DFT results

O2S2Ta3 (Pm, #6)
functional: DFT-PBEsol
formation energy from the elements: -1.5 eV per atom

O8Pb2SiSn (P2, #3)
functional: DFT-PBEsol
formation energy from the elements: -1.5 eV per atom

Pd2Pt4Si3 (Amm2, #38)
functional: DFT-r2SCAN
average DOS within approximately ±0.4 eV of the Fermi level: 0.203 states/eV per atom

SSeZr (P3m1, #156)
functional: HSE06@PBE
calculated bandgap energy: 1.4 eV
expt.: SSeZr (alloy, P-3m1): band gap 1.32 eV (optical absorption)

CHfN2Zr2 (Immm, #71), (010) surface, slab thickness = 9.2 Å
functional: revPBE
average DOS within approximately ±0.2 eV of the Fermi level: 0.246 states/eV per atom

MoS8V2W (Pmm2, #25)
functional: PBE+D3(BJ)
lattice constant a: 3.146 angstrom
lattice parameter b: 11.79 angstrom
c lattice constant: 5.461 angstrom

zinc-blende ZnSe (F-43m)
functional: DFT-PBE
lattice constant a: 5.730 angstrom
density: 5.096 g/cm³
mean nearest-neighbor separation: 2.481 angstrom
mean Se–neighbor distance (4 nearest neighbors): 2.481 angstrom
expt.: a = 5.67 Å (298 K), density 5.3 g/cm³ (polycrystal, hot-pressed)

C2NbTa (R-3m, #166), neutral Ta monovacancy, 28-atom supercell, referenced to the pure elements
functional: DFT-r2SCAN
defect formation energy: 3.9 eV

Hf5Se6Te4 (P3m1, #156), In incorporated on the Hf sublattice (site 5 of 5), x_In = 20%
functional: DFT (LDA)
average DOS within approximately ±0.4 eV of the Fermi level: 0.253 states/eV per atom

CsZnBAs2O8 (P-1)
functional: MACE-MPA-0 (machine-learned potential)
elastic Debye temperature θD: 250.4 K

AsBeGeP (R3m, #160)
functional: DFT-r2SCAN
average DOS within approximately ±0.2 eV of the Fermi level: 0.056 states/eV per atom

Ti2CN (R-3m), neutral N-on-C antisite, 28-atom cell, from the pure elements
functional: DFT-PBE
defect formation energy: -1.7 eV

AlNb6Sn (Pm-3, #200)
functional: DFT-PBEsol
cell volume per atom: 18 A^3/atom

GeMg4O8Zr (I-4, #82)
functional: DFT-r2SCAN
formation energy from the elements: -2.8 eV per atom

theta-TaN (P-6m2), (11-20) surface, 8.8 Å film
functional: revPBE
average DOS within approximately ±0.2 eV of the Fermi level: 0.502 states/eV per atom

AlGaSb2 (R3m, #160)
functional: MACE-MPA-0+D3(BJ) (machine-learned potential)
formation energy from the elements: -0.1 eV per atom

Ti3Nb3Al2C4 (P-3m1)
functional: PBE+rVV10L
average DOS within approximately ±0.4 eV of the Fermi level: 0.320 states/eV per atom

Al2N5Sc3 (Immm, #71)
functional: DFT-r2SCAN
remark: doubtful: it includes the strain energy of another functional's geometry
formation energy from the elements: -1.8 eV per atom

MoSSe3Ta (P3m1, #156)
functional: PBE+D3(BJ)
lattice constant a: 3.320 angstrom
c lattice constant: 12.51 angstrom

Al2GaN3 (P3m1, #156), Hg incorporated on the Al sublattice (site 3 of 4), sublattice concentration 1/16
functional: DFT-PBE
net μ_spin per cell: 1 μB
maximum local spin moment: 0.304 μB

indium (P6_3/mmc, #194), (10-10) surface, slab thickness = 8.7 Å
functional: PBE+D3
surface formation energy: 0.5 J m-2
expt.: In (I4/mmm): mean surface energy 0.6 J/m²

C38-type manganese aluminum germanide
functional: DFT-PBEsol
lattice constant a: 3.848 angstrom
c lattice constant: 5.829 angstrom
expt.: a = 3.914, c = 5.933 Å (Cu2Sb type)

clinopyroxene magnesium metagermanate (C2/c, #15), (001) surface, slab thickness = 7.7 Å
functional: DFT-PBE
mean nearest-neighbor separation: 1.808 angstrom
z_max − z_min of the slab's atomic positions: 6.517 angstrom
shortest nearest-neighbor distance: 1.708 angstrom

wurtzite beryllium telluride, (11-20) surface, slab thickness = 16.0 Å
functional: DFT-r2SCAN
EA: 2.9 eV

ZrSn2GeSi2N8 (Pm)
functional: AM05
remark: doubtful: it includes the strain energy of another functional's geometry
formation energy from the elements: -0.4 eV per atom

Br6CrTi, 2D form
functional: DFT-HSE06
maximum local spin moment: 3.115 μB

tungsten (Im-3m, #229), (110) surface, slab thickness = 17.9 Å
functional: DFT-PBEsol
mean nearest-neighbor separation: 2.698 angstrom
z_max − z_min of the slab's atomic positions: 15.46 angstrom
shortest nearest-neighbor distance: 2.666 angstrom

GeHfN2O (Cm, #8)
functional: DFT-HSE06
calculated bandgap energy: 4.0 eV

Al2As3Ga (Imm2, #44), (010) surface, slab thickness = 18.3 Å
functional: DFT-r2SCAN
ionization potential (IP): 5.4 eV

Ge2PbSi (P-4m2, #115), Bi incorporated on the Ge sublattice, sublattice concentration 1/16
functional: DFT-r2SCAN
average DOS within approximately ±0.4 eV of the Fermi level: 0.151 states/eV per atom

indium bismuthide (P4/nmm, #129), (001) surface, slab thickness = 14.6 Å
functional: DFT-PBE
remark: doubtful
average DOS within approximately ±0.2 eV of the Fermi level: 0.331 states/eV per atom

CdFeBr4 (C2/m)
functional: DFT (LDA)
net magnetic moment μ: 0.7 μB/atom